MACE-MPA-0 (machine-learned potential) run on hexagonal Zr3IrNi2Zn3 [#189] (remark: without LO-TO splitting) finished: highest-frequency Γ mode without LO–TO splitting = 203 cm⁻¹
PBEsol run on tetragonal Ti2PdSb3 [#115], with the lattice vectors of Hf2PdSb3 (remark: without LO-TO splitting) finished: highest-frequency Γ mode without LO–TO splitting = 195 cm⁻¹
PBEsol run on ThCr2Si2-type LaNi2As2, (001) biaxial strain, ε = +0.75% (remark: without LO-TO splitting) finished: highest-frequency Γ mode without LO–TO splitting = 244 cm⁻¹
EAM (force field) run on Zr2PdAl2 [P4/mbm] (remark: without LO-TO splitting) finished: highest-frequency Γ mode without LO–TO splitting = 330 cm⁻¹
PBEsol run on tetragonal Ni5GaAs [#123] (remark: without LO-TO splitting) finished: highest-frequency Γ mode without LO–TO splitting = 315 cm⁻¹
PBEsol run on cubic CrO2 [#205] (remark: without LO-TO splitting) finished: highest-frequency Γ mode without LO–TO splitting = 585 cm⁻¹; vs experiment: CrO2 (P42/mnm): highest zone-centre phonon 682 cm⁻¹ (polarized Raman spectroscopy)
PBEsol run on orthorhombic WMoSi [#59] (remark: without LO-TO splitting) finished: highest-frequency Γ mode without LO–TO splitting = 432 cm⁻¹
PBEsol run on tetragonal CoNi2Cd3 [#123], with the lattice vectors of CoNi2Ga3 (remark: without LO-TO splitting) finished: highest-frequency Γ mode without LO–TO splitting = 324 cm⁻¹